Simulation summary

TaNbCo6 (P-6m2, No. 187) by DFT-PBE → density of electronic states g(E) within roughly 0.2 eV on either side of the Fermi level 0.989 states/eV per atom
LaMn2Ge2 (I4/mmm), -4.5% biaxial strain in the (001) plane by DFT (LDA) → magnetization M 0.67 μB/atom; vs experimental value: LaMn2Ge2 (I4/mmm): net moment 0.624 μB/atom (roughly, the net moment of a noncollinear order, at 10 K, by SQUID magnetometry, on a single crystal)
LaScSb2O6 (R3m) by DFT-PBE (remark: doubtful) → harmonic average of the effective mass of holes over crystal directions 2.656 m_e
AuMg4As3 (P-6m2, No. 187) by PET-OMAD-S (machine-learned potential) (remark: without LO-TO splitting) → top zone-centre optical mode 299 cm-1
Cu2ZrP2 (P-3m1, No. 164), +0.8% (0001) biaxial strain by DFT-PBEsol → εzz (z normal to the (0001) plane) -0.607 %
Zn2GaAl3O8 (Cm, No. 8), with the lattice vectors of Zn2InAl3O8 by revPBE → theoretical band gap 2.21 eV
GeSi5N8 (Pm, No. 6), -2.4% (001) biaxial strain by GFN1-xTB (tight binding) → harmonic average of the effective mass of holes over crystal directions 1.953 m_e, energy difference ΔE with respect to the unstrained lattice 13.72 meV atom⁻¹, mean in-plane stress σ∥ (positive = tensile) -8.062 GPa
SrPbTiSnO6 (R3m, No. 160), uniaxially strained by +1.5% along [0001] by PET-MAD-S 1.6 (machine-learned potential) → mean atomic volume 12.9 Å³ per atom
Cd4TeSSe2 (P3m1, No. 156), -3% (0001) biaxial strain by PET-MAD-S 1.6 (machine-learned potential) → mean atomic volume 28.4 Å³ per atom
Ga2NSb (R3m, No. 160) by DFT-PBE → density 5.739 g/cm³, avg. NN distance rNN 2.175 angstrom, lattice constant a 3.707 angstrom, lattice parameter c 20.07 angstrom, average N-site bond length (4 nearest neighbors) 2.130 angstrom
Pb2GaSbO6 (P4/mmm, No. 123) by DFT-PBE → theoretical band gap 0.00 eV
MgCdZn4S6 (R3m, No. 160) by MACE-MPA-0 (machine-learned potential) → bulk modulus B 63 GPa